Simulation summary

* berlinite (aluminum phosphate) in P3121, (01-12) surface plane: r2SCAN+rVV10 ionization potential 8.27 eV
* Ti6VGa5 intermetallic in P2/m, (20-1) surface plane: DFT (r2SCAN) adsorption energy of F by r2SCAN -2.95 eV
* HfVIr intermetallic in Imma, (103) surface plane: DFT (r2SCAN) work function 4.06 eV
* marcasite-type copper diselenide: DFT (r2SCAN) formation energy -0.13 eV per atom [observed: formation enthalpy = -0.149 eV per atom (at 298 K, by calorimetry)]
* scandium technetium silicide (Sc2TcSi2) in P4/mbm, (211) surface plane: DFT (r2SCAN) surface energy 1.91 J/m²
* tantalum monoboride in Cmcm, (130) surface plane: r2SCAN+rVV10 surface energy 4.03 J/m²
* AuSn3 in I-42m: r2SCAN+rVV10 formation energy 0.01 eV per atom
* lithium zirconium nitride in P-3m1, neutral point defect V_N: DFT (r2SCAN) change of the net moment by a vacancy 0.00 μB